First-principles data

[GGA-PBE] NdFe10Si2 in Immm: formation energy = -0.21 eV/atom
[GGA-PBEsol] SnGe₃ in P-6m2 (remark: without LO-TO splitting): highest zone-center phonon = 276 cm-1
[DFT-LDA] Zr3TiO8 in Amm2: calculated band gap = 2.65 eV
[AM05] SiGe in P-6m2, -1.5% biaxial strain in the (10-10) plane (remark: without LO-TO splitting): highest zone-center phonon = 479 cm-1 [observed: Si0.5Ge0.5 (diamond-type random alloy, Fd-3m): highest zone-centre phonon 490 cm⁻¹ (film, 300 K, Raman scattering)]
[r²SCAN] HgZnS₂ in P3m1, +2% isotropic strain within the (11-20) plane: volume = 23.1 Å³/atom
[rSCAN] Pb₂SnSe₃ in I4/mmm, at 1 GPa: volume = 28.1 Å³/atom
[PET-OMat-S (machine-learned potential)] CuBiSe₂ in R-3m: formation energy = -0.17 eV/atom [observed: CuBiSe2 (phase not stated): formation enthalpy -105.9 kJ/mol (298 K, EMF)]
[GGA-PBEsol] Na₅NiSC₂ in P4/mmm: largest spin moment on one atom = 0.245 μB
[GGA-PBE] Li₂ClBr in R-3m: static dielectric constant = 17.1
[SevenNet-0 (machine-learned potential)] NbNF in Pmn2₁: bulk modulus = 129 GPa
[GGA-PBEsol] HfTaS₂Te₂, two-dimensional (2D) nanosheet, ε_biax = -0.5% in plane: density of states within about 0.2 eV of the Fermi level = 0.520 states/eV per atom, energy relative to the unstrained cell = 0.628 meV/atom, mean in-plane stress, positive in tension = -0.375 N/m
[PET-OMat-S (machine-learned potential)] wurtzite GaN in P6₃mc: bulk modulus = 171 GPa [observed: bulk modulus 193 GPa (hexagonal, isotropic Voigt average from measured single-crystal stiffnesses)]
[GFN1-xTB (tight binding)] pseudobrookite MgTi₂O₅, +0.5% isotropic strain within the (001) plane: calculated band gap = 1.79 eV [observed: unstrained MgTi2O5 (Cmcm): band gap 3.6 eV (298 K)]
[SevenNet-0 (machine-learned potential)] FeCoAl₂ in Pmc2₁: lowest optical phonon at the zone centre (negative if imaginary) = 75.43 cm⁻¹
[rVV10] ScBN₂ in P-3m1, using the AlBN₂ cell parameters (remark: doubtful): density of states within about 0.2 eV of the Fermi level = 0.532 states/eV per atom
[GGA-PBE] SmO in Fm-3m, at 6 GPa: magnetic moment = 2.92 μB/atom